DFT results

When ScNiBi2 (No. 129) (at 0.5 GPa) is calculated with PBEsol, the V/N is 21 Å^3/atom. When MgCu2SiS2TeSe (No. 8) (Cm-type order, 50% pairs of dissimilar atoms) is calculated with PBEsol, the D(E) averaged from about 0.4 eV below to about 0.4 eV above EF is 0.187 states/eV per atom and the total energy with respect to the Cm configuration with 67% unlike-atom pairs is 97.59 meV atom⁻¹. When C40H42 (No. 2) (at 1 GPa) is calculated with mBEEF, the calculated direct gap Eg,dir is 1.767 eV. When C40H42 (P-1) is measured, the optical gap is 2.47 eV (film, optical absorption onset). We ran HSE06 on Pb5Si4C3 (No. 6) and found that its calculated bandgap is 0.0 eV. We ran MACE-MPA-0 (machine-learned potential) on Ta2Co2AlAs (No. 31) and found that its E − E(I-42d ordering) is 17.50 meV atom⁻¹. We ran r2SCAN on Pt2Ge (No. 194) (cell parameters taken from Ni2Ge) and found that its D(E) averaged from about 0.2 eV below to about 0.2 eV above EF is 0.352 states/eV per atom. We ran SCAN on Ni4AuIn (No. 12) (at 7.5 GPa) and found that its calculated bandgap is 0.0 eV. When K3Na2AuO2Te (No. 115) ((001) in-plane biaxial strain of -1%) is calculated with r2SCAN, the average electron effective mass is 1.03 m₀. We ran r2SCAN on Ca4SnTe5 (No. 139) and found that its V/N is 33 Å^3/atom. We ran GLLB-SC on B1 rubidium fluoride (+1% strain applied along the [110] axis) and found that its calculated direct gap Eg,dir is 11.55 eV. In the lab, unstrained RbF (rocksalt, Fm-3m) shows a band gap of 10.5 eV (80 K, direct, Γ15(3/2)-Γ1 interband threshold, optical absorption). We ran HISS on NdAlSi2 (No. 164) ((0001) in-plane biaxial strain of +2.4%, no out-of-plane cell relaxation) and found that its total magnetic moment per atom is 0.8 Bohr magnetons per atom. We ran HSE06 on ordered Mg0.25Hg0.75Se (No. 12) and found that its mean Hg-site bond distance (CN = 6) is 3.000 Å. We ran PBEsol+DMFT on MnPd7 (No. 166) and found that its max. long-lived d moment (PM state) is 4.162 Bohr magnetons and its largest equal-time local magnetic moment of any d shell is 4.232 Bohr magnetons. When Mn4GaC2As (P-6m2) is calculated with PBEsol, the calculated bandgap is 0.0 eV. We ran r2SCAN on ordered CuIn0.25Ga0.25Al0.5S2 (No. 38) and found that its calculated bandgap is 1.1 eV. When HgMn3Se3Te (No. 156) (in the ferromagnetic phase) is calculated with HISS, the total magnetic moment per atom is 1.9 Bohr magnetons per atom. When Ti5Rh4Pt (No. 123) is calculated with PET-OMat-S (machine-learned potential), the elastic stiffness constant C44 is 59.96 GPa, the Poisson's ratio (Hill) is 0.370, the polycrystalline longitudinal sound velocity is 5.231 km s⁻¹, the isotropic aggregate VS is 2.375 km s⁻¹ and the elastic-constant Debye temperature TD is 322.5 K. When Ti4O5 (No. 87) (+3% strain applied along the [001] axis) is calculated with HSE12s, the calculated bandgap is 0.0 eV. We ran SevenNet-0 (machine-learned potential) on Ag2CuSn (Fm-3m) (remark: without LO-TO splitting) and found that its highest phonon wavenumber at q = 0 (without LO–TO splitting) is 129 cm^-1. When ordered Sn1.5Si1.5Pb (No. 156) (cell parameters taken from Sn3Ge2Si3) is calculated with HSE06, the D(E) averaged from about 0.2 eV below to about 0.2 eV above EF is 0.074 states/eV per atom. When TlIH6 (R-3m) is calculated with LDA, the calculated bandgap is 0.0 eV. We ran LDA on Ta2Pt9Ni (No. 123) and found that its calculated bandgap is 0.0 eV. We ran SevenNet-0 (machine-learned potential) on CaReF6 (No. 166) (remark: without LO-TO splitting) and found that its highest phonon wavenumber at q = 0 (without LO–TO splitting) is 630 cm^-1. When TiCoSi (No. 216) is calculated with PBEsol, the bulk elastic modulus is 174 GPa.